With HSE06 + spin-orbit coupling, we obtain for mobile holes (h⁺) in trigonal CdZnTe<sub>2</sub> (P3m1) a peak thermoelectric power factor per relaxation time at 300 K of 4.3 ×10¹⁰ W/(m K² s), a peak thermoelectric power factor per relaxation time at 600 K of 14 ×10¹⁰ W/(m K² s) and a peak thermoelectric power factor per relaxation time at 900 K of 24 ×10¹⁰ W/(m K² s).
Calculations on electrons in rock-salt LaN (Fm-3m) with r²SCAN + spin-orbit coupling (remark: The undoped crystal's own electrons and holes change the coefficient by 10 μV/K or more up to 10¹⁹ per cm³ at 300 K, up to 10²⁰ at 600 K and up to 10²⁰ at 900 K, and the second set's often at heavier doping and lower temperature too. Those values hang on the gap, and on giving electrons and holes the same relaxation time. r2SCAN usually makes a gap too narrow. HSE06 gives these bands a gap of 0.65 eV) yield a S at carrier concentration 1e+18 cm⁻³ and T = 900 K of -58 μV K⁻¹, a S at carrier concentration 1e+19 cm⁻³ and T = 900 K of -69 μV K⁻¹, a S at carrier concentration 1e+20 cm⁻³ and T = 900 K of -134 μV K⁻¹ and a S at carrier concentration 1e+21 cm⁻³ and T = 900 K of -79 μV K⁻¹.
With DFT-r2SCAN, we obtain for thortveitite-type Cd<sub>2</sub>V<sub>2</sub>O<sub>7</sub> an average volume per atom of 14.1 A^3/atom. In the lab, Cd2V2O7 (P-1) shows a volume of 12.79 Å³/atom (296 K, diffraction).
With DFT-r2SCAN, we obtain for half-Heusler ZrCoBi (remark: signs depend on the cell's orientation) a piezoelectric stress coefficient e<sub>14</sub> of -0.79 C m⁻².